Calculated properties

At the CHGNet 0.3.0+D3(BJ) (machine-learned potential) level, C₁₄H₄S₁₂ [P-1] (pressurized to 6 GPa) shows a volume of 12 Å³ per atom. In the lab, C14H4S12 (P-1) at ambient pressure shows a volume of 15.67 Å³/atom (292 K, diffraction).